Calculated properties

- RbFeCl₃ [P6₃/mmc], biaxially strained by +2% in the (0001) plane: DFT-r2SCAN largest single-site spin moment (m_max) 3.548 Bohr magnetons, energy difference ΔE with respect to the unstrained lattice 2.677 meV/atom, half-trace of the in-plane stress tensor (compression negative) 0.757 GPa; vs observed: unstrained RbFeCl3 (P63/mmc): ordered moment = 2 μB (for Fe, 1.6 K, neutron powder diffraction)